Compound  Symmetry  System  Functional  Remark  Result  experimental value
Ca2PtO4  Pbam  N substituting for O (next to 2 Pt), 1 in 16  GAM  doubtful: it includes the strain energy of another functional's geometry  substitution energy 3.27 eV  -
ordered Al$_{0.625}$Ga$_{0.375}$P$_{0.5}$As$_{0.5}$  P1, triclinic  -  PBEsol  -  mean distance from Ga to its 6 nearest neighbours 2.597 Å  -
AgCuS  Cmcm, orthorhombic  -  HSE06  -  theoretical widest gap near the Fermi level 1.040 eV; theoretical gap between filled and empty levels 1.040 eV  AgCuS (room-temperature orthorhombic (beta), Cmc21): band gap = 1.25 eV (powder, 300 K, diffuse reflectance)
BaCo$_{2}$N$_{2}$  I4/mcm, tetragonal  (101) facet, thickness t = 10.0 Å  vdW-DF2  -  work function 3.67 eV  -
GdGePd$_{2}$Si  Cmcm, orthorhombic  -  SevenNet-0 (machine-learned potential)  -  formation energy -0.91 eV per atom  -
Co  Fm-3m  Hf substituting for Co, 1 in 27  r2SCAN+rVV10  -  density of states within about 0.4 eV of the Fermi level 0.759 states/eV per atom; spin polarisation near the Fermi level -65.39 %; net spin moment of the cell 45.75 μB; largest spin moment on one atom 1.972 μB  -
Ba$_{2}$Rh  P4$_{2}$/mnm, tetragonal  (100) facet, thickness t = 10.7 Å  PBEsol  -  density of states within about 0.2 eV of the Fermi level 0.894 states/eV per atom  -
Ca$_{3}$In$_{3}$Mg$_{2}$  Immm, orthorhombic  (100) facet, thickness t = 11.7 Å  r2SCAN+D3(BJ)+SOC  -  density of states within about 0.2 eV of the Fermi level 0.574 states/eV per atom  -
TeTi  Pnma, orthorhombic  (110) facet, thickness t = 9.7 Å  PBEsol  -  surface energy 1.26 J/m²  -
GeMoZr  Pnma, orthorhombic  -  PET-MAD-S 1.6 (machine-learned potential)  -  volume 17.6 Å³ per atom  -
FeNi2  P-62m  -  HSE12  doubtful: the cells may be in different spin or electronic states, so their differences needn't come from the stated change  density of states within about 0.2 eV of the Fermi level 0.281 states/eV per atom; spin polarisation near the Fermi level -16.64 %; largest spin moment on one atom 3.375 μB  -
Co$_{3}$FeGa$_{2}$  P4/mmm, tetragonal  (110) facet, thickness t = 6.0 Å  HSE06  -  theoretical band gap 0.00 eV  -
ordered Hf$_{0.5}$Ti$_{1.5}$CN  P4mm, tetragonal  -  PBEsol  -  bulk modulus 271 GPa  -
Ce$_{2}$O$_{2}$S  P$\bar{3}$m1, trigonal  -  PET-OMat-S (machine-learned potential)  -  volume 18.4 Å³ per atom  -
Br$_{3}$K  R$\bar{3}$m, rhombohedral  (11$\bar{2}$0) facet, thickness t = 10.6 Å  PBEsol  -  ionization energy 6.21 eV  -
B3 MgS  -  -  GW (G0W0@PBEsol)  -  theoretical widest gap near the Fermi level 4.835 eV; theoretical gap between filled and empty levels 4.835 eV  -
Co$_{3}$Ru$_{2}$  -  (100)-oriented film, slab thickness ca. 11 Å, Miller indices {211} in the underlying cubic lattice, Fe substitution at the outermost Ru positions  HISS  -  density of states within about 0.2 eV of the Fermi level 0.309 states/eV per atom; spin polarisation near the Fermi level -12.36 %; largest spin moment on one atom 3.323 μB  -
MoN$_{4}$Ti$_{4}$  I4/m, tetragonal  (100) facet, thickness t = 9.9 Å  PET-MAD-S 1.6 (machine-learned potential)  -  surface energy 2.50 J/m²  -
AlV$_{3}$  Cmmm, orthorhombic  (010) facet, thickness t = 8.5 Å  LDA  -  work function 4.77 eV  -
AgNbS$_{4}$Ta  P3m1, trigonal  two-dimensional crystal, number of layers: 1  HSE06+D3(BJ)  -  theoretical band gap 0.00 eV  -
ordered Cd$_{0.75}$Hg$_{0.25}$Se  Cm, monoclinic  -  HSE06  -  hole mass (harmonic mean over directions) 0.194 m_e  -
Ti4AgC3  P63/mmc  -  HSE06  -  density of states within about 0.4 eV of the Fermi level 0.320 states/eV per atom  -
Ba$_{2}$BiNSr  P4/mmm, tetragonal  -  SevenNet-0 (machine-learned potential)  -  volume 33.6 Å³ per atom  -
Hf$_{2}$PZnZr  Cmc2$_{1}$, orthorhombic  -  PET-OMAD-S (machine-learned potential)  -  shear modulus (Hill average) 49.83 GPa; Young's modulus (Hill average) 130.8 GPa; highest zone-centre vibration of the computed cell 435.7 cm⁻¹; energy of mixing from Zr3ZnP and Hf3ZnP in the Cmcm structure 0.212 meV/atom; Poisson's ratio (Hill average) 0.312; longitudinal speed of sound in a polycrystal 4.368 km/s  -
Cd$_{2}$InNaS$_{4}$  I$\bar{4}$2m, tetragonal  neutral Na$_{In}$ center, 32 atoms per supercell, pure elements as reference  SevenNet-0 (machine-learned potential)  -  formation energy 1.83 eV  -
GaNY$_{3}$  Cmcm, orthorhombic  neutral V$_{N}$ center, supercell of 30 atoms  r2SCAN  -  density of states within about 0.4 eV of the Fermi level 0.703 states/eV per atom  -
PtNi2Te3Se3  R3  -  r2SCAN+rVV10  -  volume 21.0 Å³ per atom  -
Br$_{2}$CaClIn  Cmcm, orthorhombic  neutral V$_{Br}$ center, supercell of 30 atoms  r2SCAN+rVV10  -  mean outward shift of the defect site's first shell of neighbours 0.054 Å; largest shift of a host atom 0.637 Å  -
ordered Mg$_{0.25}$Cd$_{0.25}$Zn$_{0.5}$O  I$\bar{4}$, tetragonal  -  PBEsol  -  theoretical widest gap near the Fermi level 0.811 eV; theoretical gap between filled and empty levels 0.811 eV  -
Ca$_{4}$Cu$_{2}$O$_{5}$S  C2/m, monoclinic  -  MACE-MPA-0 (machine-learned potential)  doubtful: the cell and its end members may not have kept one structure  energy of mixing from Ca2CuO3 and Ca2CuS3 in the Immm structure 48.72 meV/atom  -
As$_{2}$CdSn  P$\bar{4}$m2, tetragonal  neutral Cd$_{As}$ center, supercell of 32 atoms  HSE06  -  theoretical gap between filled and empty levels 0.000 eV  -
MnP-type FeAs  Pnma  -  r2SCAN  not the ground state  density of states within about 0.2 eV of the Fermi level 0.669 states/eV per atom; spin polarisation near the Fermi level -32.19 %; largest spin moment on one atom 1.024 μB  ordered moment = 0.5 μB (for Fe, taking the order as a simple spiral, at 4 K, by neutron diffraction, on a powder)